Crystal	Symmetry	Functional	Shear modulus [GPa]	Young's modulus (Y) [GPa]	measured
Ti2PTe2	R-3m	r²SCAN+rVV10	28	70	-
Ti6BN3	P21/m	r2SCAN	115	293	-
Ca3Pt7B2	R-3m	r2SCAN	69	180	-
MgCr2S4	Fd-3m	r2SCAN	36	94	-
Ag2In2SeS3	C2	r²SCAN+rVV10	13	36	-
TiSnO4	Cmm2	r²SCAN+rVV10	102	261	-
CdSeO4	Pmn21	r²SCAN+rVV10	26	69	-
HfZr5C4	C2/m	r2SCAN	103	256	-
CsCl-type YRh	-	r2SCAN	36	99	-
Y3Te2	R-3m	r2SCAN	29	75	-
Fe5Ir4	I4/mmm	r2SCAN	89	238	-
AlB2-type TaB2	-	r2SCAN	205	507	shear modulus 228 GPa (powder), Young's modulus 550 GPa
AgCuAl2Te4	I-4	r2SCAN	22	57	-
AgMgGaSe3	Cm	r²SCAN+rVV10	15	42	-
LiSn3Se4	I4/mmm	r²SCAN+rVV10	25	65	-
PdCu4	P42/m	r2SCAN	52	142	-
Gd2ReO5	P4/n	r2SCAN	67	175	-
Ho3Ni2Sn3	Cmcm	r2SCAN	53	133	-
CsInS2	C2/c	r2SCAN	12	31	-
LaYTe3	Cmcm	r2SCAN	20	52	-
Ni4Al3Ge	R3	r2SCAN	88	225	-
KPaO3	Pm-3m	r2SCAN	68	176	-
Mn3Rh13	Im-3m	r2SCAN	123	314	-
Nb4CuSi	P4/mcc	r2SCAN	94	242	-
Sr3GaP3	Cmce	r²SCAN+rVV10	30	75	-
Nd2Mn3Cu9As7	P-6	r2SCAN	45	117	-
Nb2MoB2	P4/mbm	r2SCAN	197	476	-
Cu2S	P43212	r2SCAN	32	87	-
simmonsite (Na2LiAlF6)	-	r²SCAN+rVV10	39	98	-
Zn5Se4S	I-4	r2SCAN	31	81	-
As8Te3	R-3m	r²SCAN+D4	25	61	-
BaMnTeO6	P312	r2SCAN	47	122	-